Simulation summary

Q: What does DFT (r2SCAN) give for Cs2BeSi (Cmcm)?
A: The mh* (harmonic average over directions) is 0.494 m_e.

Q: What does PET-OMAD-S (machine-learned potential) give for Pt2ZnSn4 (R-3m)?
A: The formation enthalpy is -0.42 eV per atom.

Q: What does PET-OMAD-S+D3(BJ) (machine-learned potential) give for Ag2I4BrCl (Pm)?
A: The mean atomic volume is 30.5 Å3/atom.

Task: estimate the GFN1-xTB (tight binding) result for Cu6Pb (R-3m) (remark: doubtful: it relaxed to a cell whose proportions differ from the given one's by over 8%).
Answer: mean atomic volume 15.9 Å3/atom

Task: estimate the DFT (r2SCAN) result for RbScHf2O6 (P4/mmm) (on the lattice of RbAlHf2O6).
Answer: calculated band gap 1.77 eV

Q: What does r2SCAN+SOC give for RbPbBr3 (R-3c)?
A: The mh* (harmonic average over directions) is 0.242 m_e.

Task: estimate the BEEF-vdW result for Y4Hf3Zr3O18 (Cm).
Answer: mh* (harmonic average over directions) 1.436 m_e

Task: estimate the rMS-RPBEl result for Ir3Cu (I4/mmm).
Answer: mean atomic volume 13.5 Å3/atom

Task: estimate the hybrid DFT (HSE06) result for Cd2LuSbO6 (C2/m) (on the lattice of Ca2LuSbO6).
Answer: strong-absorption edge at α = 10 × 10⁴ cm⁻¹ 4.282 eV, reflectance R at λ = 589 nm 11.63 %, 589 nm refractive index 2.035, k (589 nm) 0.000, 193 nm refractive index 2.224 and k (193 nm) 0.510

Task: estimate the MACE-MPA-0 (machine-learned potential) result for FeCo4Ga (C2/m) (remark: without LO-TO splitting).
Answer: highest Γ-point phonon frequency 245 cm⁻¹

Q: What does HSE06+D3 give for Hf2SnSSe5 (P3m1) (+2% biaxial strain in the (0001) plane, other dimensions held)?
A: The calculated band gap is 1.28 eV.

Task: estimate the SCAN+rVV10 result for YNiCu (Pmma) (+2% biaxial strain in the (100) plane).
Answer: N(E) within ~0.2 eV of EF 0.604 states/eV per atom

Q: What does DFT (r2SCAN) give for In3Ga2P4As (I-4m2)?
A: The effective mass of electrons is 0.08 m_e.

Q: What does DFT (r2SCAN) give for Ba4Au2AsP (P2/m)?
A: The VRH shear modulus G is 14.84 GPa, the polycrystalline Young's modulus (Hill) is 37.72 GPa, the Poisson's ratio (Voigt–Reuss–Hill average) is 0.271, the longitudinal sound velocity vl (polycrystalline) is 2.845 km s⁻¹ and the S-wave velocity of the polycrystalline material is 1.595 km s⁻¹.

Task: estimate the PET-OMat-S (machine-learned potential) result for PdHgIn4 (P4/mmm) (remark: without LO-TO splitting).
Answer: highest Γ-point phonon frequency 143 cm⁻¹

Task: estimate the MACE-MPA-0+D3(BJ) (machine-learned potential) result for Ga2TeSe (P-3m1) (P-3m1 order with 17% unlike pairs).
Answer: mean atomic volume 27.1 Å3/atom

Task: estimate the DFT (r2SCAN) result for LaCa6 (R-3).
Answer: mean atomic volume 42.1 Å3/atom

Task: estimate the MACE-MPA-0 (machine-learned potential) result for SrB2PbO6 (R-3) (remark: without LO-TO splitting).
Answer: highest Γ-point phonon frequency 1119 cm⁻¹

Q: What does DFT (r2SCAN) give for Sc5IrIn4 (P4/mmm)?
A: The formation enthalpy is -0.67 eV per atom.

Q: What does GFN1-xTB (tight binding) give for anatase TiO2 (-1% biaxial strain in the (001) plane)?
A: The mean atomic volume is 10.1 Å3/atom.
In experiments on unstrained TiO2 (I41/amd), the volume is 11.35 Å³/atom (298 K, diffraction).

Task: estimate the hybrid DFT (HSE06) result for Ag2CdSnTeS2Se (Cm) (-1.2% uniaxial strain along [010]).
Answer: mean atomic volume 27.6 Å3/atom

Q: What does DFT (PBEsol) give for Sc2CuAl3 (P3m1)?
A: The calculated band gap is 0.00 eV.

Q: What does hybrid DFT (HSE06) give for sphalerite-type CdSe?
A: The calculated band gap is 1.18 eV.
Experimentally, it has a band gap of 1.7 eV (sphalerite, 300 K, direct).

Q: What does DFT (PBEsol) give for ZrAl6 (C2/m) (on the lattice of TiAl6)?
A: The average nearest-neighbor distance is 2.761 Å and the average Zr-site bond length (12 nearest neighbors) is 2.863 Å.

Q: What does DFT (r2SCAN) give for KLaHf2O6 (P4/mmm)?
A: The mean atomic volume is 13.7 Å3/atom.

Q: What does rev-vdW-DF2 give for MgHf2Pt4Zn (R-3m)?
A: The N(E) within ~0.2 eV of EF is 0.495 states/eV per atom.

Q: What does B3LYP give for ScInN2 (Cm)?
A: The calculated band gap is 2.46 eV.

Q: What does TASK give for Ca2CdZnO2S2 (P3m1)?
A: The mh* (harmonic average over directions) is 0.702 m_e.

Task: estimate the r2SCAN+rVV10 result for ScTiCu (P-62m).
Answer: formation enthalpy -0.08 eV per atom

Task: estimate the DFT (PBEsol) result for PdPt2AsTe (P2_1/m).
Answer: formation enthalpy -0.23 eV per atom

Q: What does DFT (PBEsol) give for Sn6Ge7Pb3 (Pm)?
A: The formation enthalpy is 0.17 eV per atom.

Q: What does DFT (r2SCAN) give for Na3VTe4 (I-43m)?
A: The C44 is 1.45 GPa, the Poisson's ratio (Voigt–Reuss–Hill average) is 0.422, the longitudinal sound velocity vl (polycrystalline) is 2.355 km s⁻¹, the S-wave velocity of the polycrystalline material is 0.865 km s⁻¹ and the elastic Debye temperature θD is 93.04 K.